Calculated properties

Q: What does r2SCANh give for Na3Ca4(N3)3F8 (C2/m)?
A: The ε$_{s}$ is 5.7.

Q: What does phonons alone in PBEsol, with the spins held in order, at 300 K give for Fe8Co7Cu (Pm-3m)?
A: The intrinsic (phonon-limited) resistivity ρ at 300 K is 2.93 μΩ·cm and the electron mean free path due to electron-phonon scattering at 300 K is 49.9 nm.

Q: What does r2SCAN give for La2NiRuO6 (P21/c)?
A: The E$_{form}$ is -2.51 eV per atom.

Task: estimate the r2SCAN result for Bi3Co3O11 (Pn-3).
Answer: E$_{form}$ -1.18 eV per atom

Q: What does r2SCAN+rVV10 give for AsBi$_{2}$O$_{8}$Sb (P2$_{1}$)?
A: The modulus of rigidity (G) is 71 GPa and the Young's modulus (Y) is 179 GPa.

Task: estimate the r2SCAN result for the tantalum niobium nitride TaNbN$_{2}$ (P$\bar{6}$m2).
Answer: average volume per atom 10.6 Å³ per atom

Task: estimate the r2SCAN result for α-AlHO$_{2}$.
Answer: calculated density 3.38 g/cm³, energy above the lowest-energy combination of other phases -22 meV atom⁻¹ and crystal binding energy relative to isolated atoms 5.40 eV per atom
Experiment gives it a density of 3.44 g/cm³ (diaspore, printed as specific gravity).

Q: What does r2SCAN give for the scandium aluminum oxide Sc$_{3}$AlO$_{6}$ (R$\bar{3}$)?
A: The B$_{0}$ is 194 GPa.

Q: What does r2SCAN give for ScPt$_{6}$In intermetallic (Fm$\bar{3}$m)?
A: The modulus of rigidity (G) is 82 GPa and the Young's modulus (Y) is 218 GPa.

Q: What does r2SCAN+rVV10 give for MgBe3Se4 (I-42m)?
A: The calculated density is 3.99 g/cm³, the energy above the lowest-energy combination of other phases is 59 meV atom⁻¹ and the crystal binding energy relative to isolated atoms is 4.05 eV per atom.

Q: What does r2SCAN give for the (310) surface plane of fischesserite (Ag$_{3}$AuSe$_{2}$)?
A: The γ$_{surf}$ is 0.42 J/m².

Task: estimate the r2SCAN result for HgNaRbSnTe$_{4}$ (I$\bar{4}$).
Answer: electronic contribution to the dielectric constant from r2SCAN 6.69

Q: What does r2SCAN give for SrCaPt$_{2}$Cd intermetallic (Pnma)?
A: The E$_{form}$ is -0.76 eV per atom.

Q: What does r2SCAN give for the tantalum niobium indium antimonide TaNb$_{5}$InSb (Cmmm)?
A: The B$_{0}$ is 173 GPa.

Task: estimate the r2SCAN result for the iron cobalt silicide FeCo$_{3}$Si$_{8}$ (Pm$\bar{3}$m).
Answer: calculated density 5.03 g/cm³, energy above the lowest-energy combination of other phases 54 meV atom⁻¹, crystal binding energy relative to isolated atoms 5.00 eV per atom and DOS at E$_{F}$ 0.49 per eV per atom

Q: What does linear response in r2SCAN give for the niobium molybdenum selenide Nb$_{2}$MoSe (P4/nmm) (spin-orbit: if heavy)?
A: The EPC constant λ (r2SCAN, SOC-corrected where applicable) is 0.94.

Q: What does r2SCAN+rVV10 give for PdSSe (P2$_{1}$2$_{1}$2$_{1}$)?
A: The magnetic moment is 0.00 μB/atom.

Q: What does B3LYP give for K$_{2}$S$_{6}$ScTlY$_{2}$ (C2/m)?
A: The magnetic moment is 0.00 μB/atom.

Q: What does r2SCAN+rVV10 give for BaSr2PbTe4 (Pmmm)?
A: The calculated density is 5.63 g/cm³, the energy above the lowest-energy combination of other phases is 22 meV atom⁻¹ and the crystal binding energy relative to isolated atoms is 4.05 eV per atom.

Task: estimate the HSE06 result for NdHfSi₄C₂N₅ (No. 9) (remark: 4f levels left out).
Answer: calculated E$_{gap}$ 2.33 eV

Task: estimate the r2SCAN result for CLu$_{2}$N (R$\bar{3}$m).
Answer: average volume per atom 14.1 Å³ per atom

Q: What does Boltzmann equation in PET-MAD, on a structure that the potential relaxed and DFT didn't give for the lithium vanadium molybdenum selenide LiVMo$_{2}$Se$_{6}$ (P6$_{3}$/mcm) (temperature: 300)?
A: The off-diagonal share of the lattice thermal conductivity at 300 K in an MLIP-based BTE calculation is 2.32 %, the τ$_{4ph}$⁻¹/τ$_{tot}$⁻¹ for heat-carrying phonons at T = 300 K (machine-learned potential, Boltzmann equation) is 4.2 %, the phonon MFP at 50% of cumulative κ$_{L}$ at 300 K from the Boltzmann transport equation with an MLIP is 51.9 nm, the 300 K lattice thermal conductivity (LTC) along a from the Peierls–Boltzmann equation using a machine-learned potential is 16.74 W m⁻¹ K⁻¹, the MLIP-based phonon thermal conductivity in the b direction at 300 K from Boltzmann transport theory is 16.74 W m⁻¹ K⁻¹ and the κ$_{L}$ along c at 300 K (MLIP-BTE) is 0.89 W m⁻¹ K⁻¹.

Task: estimate the r2SCAN+rVV10 result for F$_{4}$O$_{5}$Sb$_{3}$ (C2/c).
Answer: E$_{form}$ -1.79 eV per atom

Task: estimate the r2SCAN result for LiTcGa$_{2}$ intermetallic (Fm$\bar{3}$m).
Answer: E$_{form}$ -0.16 eV per atom

Task: estimate the HSEsol result for the magnesium tantalum nitride Mg$_{2}$TaN$_{3}$ (C2/c).
Answer: magnetic moment 0.00 μB/atom

Task: estimate the r2SCAN result for AlCdSbTe (Pmn2$_{1}$).
Answer: electronic contribution to the dielectric constant from r2SCAN 8.83

Task: estimate the PBE0 result for the scandium gallium oxide Sc$_{4}$Ga$_{2}$O$_{9}$ (Cmc2$_{1}$).
Answer: calculated E$_{gap}$ 6.11 eV

Q: What does harmonic phonons in HSE06 (as a correction to r2SCAN's) give for rhombohedral perovskite KNbO$_{3}$ (element: O)?
A: The lowest zone-center optical phonon frequency (HSE06, imaginary shown as negative) is 184 cm^-1, the HSE06 highest zone-center phonon frequency without the non-analytical correction is 617 cm^-1, the phonon ω$_{min}$ over cell-doubling q (HSE06, < 0 if imaginary) is 122 cm^-1, the HSE06 imaginary soft-mode frequency (most negative value, 0 if none) is 0 cm^-1, the maximum phonon frequency (HSE06) is 923 cm^-1 and the average vibrational frequency calculated with the HSE06 hybrid functional is 336 cm^-1.
Experimentally, it has a highest zone-centre phonon of 600 cm⁻¹ (A1(TO) frequency).

Q: What does r2SCAN+U give for Cu2ScO4 (C2/c)?
A: The Λ$_{50}$ (r2SCAN+U phonon BTE, 300 K) is 44.5 nm and the relative weight of four-phonon processes in the scattering of heat-conducting phonons at 300 K (r2SCAN+U Boltzmann transport) is 3.1 %.

Q: What does Boltzmann equation in r2SCAN+rVV10 give for the silver cadmium phosphide Ag$_{2}$CdP$_{8}$ (P2$_{1}$/c) (temperature: 300)?
A: The mean κ$_{lat}$ at T = 300 K obtained by solving the phonon Boltzmann equation with r2SCAN force constants is 0.94 W m⁻¹ K⁻¹, the 300 K lattice thermal conductivity (LTC) in the lowest-κ direction from r2SCAN Boltzmann transport calculations is 0.71 W m⁻¹ K⁻¹, the ratio of maximum to minimum directional lattice thermal conductivity at 300 K from the Boltzmann transport equation with the r2SCAN functional is 1.68, the average phonon linewidth-to-frequency ratio at 300 K from the Boltzmann transport equation with r2SCAN is 3.55 % and the wave-like tunneling fraction of the lattice thermal conductivity at 300 K from the Boltzmann transport equation with r2SCAN is 18.91 %.

Q: What does optB88-vdW give for B$_{2}$Se$_{6}$SnTi (R$\bar{3}$)?
A: The calculated density is 4.65 g/cm³ and the energy above the lowest-energy combination of other phases is 156 meV atom⁻¹.

Q: What does r2SCAN+rVV10 give for Ge2AsTe (R-3m)?
A: The B$_{0}$ is 70 GPa.